At the PBEsol level, Er1 Ir1 Si3 [I4mm] shows a lattice parameter a of 4.134 Å, a c of 9.798 Å, a density of 8.799 g/cm^3, a mean NN distance of 2.472 Å, a minimum first-shell coordination distance d_min of Ir of 2.316 Å and a longest Ir bond length in the first coordination shell of 2.346 Å.
At the r2SCAN level, Co3 Ge1 Pd1 Si3 [R3] shows a volume per atom of 11.8 A^3/atom.
According to r2SCAN, Ag1 Lu1 S2 [I41md] (under 1.5 GPa pressure) has a volume per atom of 20.6 A^3/atom.
According to r2SCAN, Ba1 Ga1 O3 [Pm-3m] has a bulk modulus B0 of 144 GPa.
According to PBEsol, Co1 Fe3 Mn1 Pd1 [P3m1] (under 5 GPa pressure) has a volume per atom of 11.5 A^3/atom.
As measured, Cu2 Ge1 S4 Sr1 (P32) has a volume of 20.81 Å³/atom (diffraction). According to PBEsol+D3(BJ), Cu2 Ge1 S4 Sr1 [I-42m] has a volume per atom of 18.8 A^3/atom.
According to r2SCAN, C1 Co2 Sc1 [P6222] (uniaxial [1-100] strain of +2.4%, laterally clamped) has a mean NN distance of 2.059 Å, a minimum first-shell coordination distance d_min of Sc of 2.622 Å and a longest Sc bond length in the first coordination shell of 2.926 Å.
When CuCNS (rhombohedral beta-CuCNS, R3m) is measured, the smallest direct gap is 3.84 eV (film, UV-vis absorption). At the GLLB-SC level, beta-CuCNS [P63mc] (uniaxial strain ∥ [11-20]: -3%) shows a calculated minimum direct band gap of 4.062 eV.
According to PBEsol, Ba2 Bi1 Pt4 Sn3 [P-4m2] has a near-Fermi-level density of states (DOS, window half-width ≈ 0.2 eV) of 0.517 states/eV per atom.
According to MACE-MPA-0 (machine-learned potential), Ti2WCr2Mo [C2/m] has an arithmetic mean of the Voigt and Reuss shear moduli of 64.81 GPa, a Young's modulus (Voigt–Reuss–Hill average) of 176.0 GPa, a Poisson's ratio (Voigt–Reuss–Hill average) of 0.358, a polycrystalline longitudinal elastic wave velocity vl of 5.812 km/s, a transverse wave speed cT in a polycrystalline solid of 2.733 km/s and an elastic Debye temperature θD of 368.9 K.
At the PBEsol level, WTeO6 [Cmmm] (-1.6% biaxial strain in the (100) plane) shows a strain energy Es of 11.81 meV atom⁻¹ and a ⟨σ∥⟩ (tension positive) of -8.081 GPa.
According to WC, Al2 As3 Ga1 [P3m1] has a mh* (harmonic average over directions) of 0.164 m_0.
According to MS2, Ag1 In2 Na1 Te4 [I-42m] has a mh* (harmonic average over directions) of 0.275 m_0.
According to r2SCAN, Na2SiMoN4 [I-4] (remark: doubtful) has a mh* (harmonic average over directions) of 1.643 m_0.
At the r2SCAN level, As1 Ba2 Cu2 F2 Sb1 [P4mm] (-1.2% isotropic strain within the (001) plane) (remark: doubtful) shows a strain energy Es of 1.602 meV atom⁻¹.
According to LAK, Ir1 O3 Ti1 [R3c] (remark: doubtful: it includes the strain energy of another functional's geometry) has a formation energy from the elements of -1.93 eV per atom.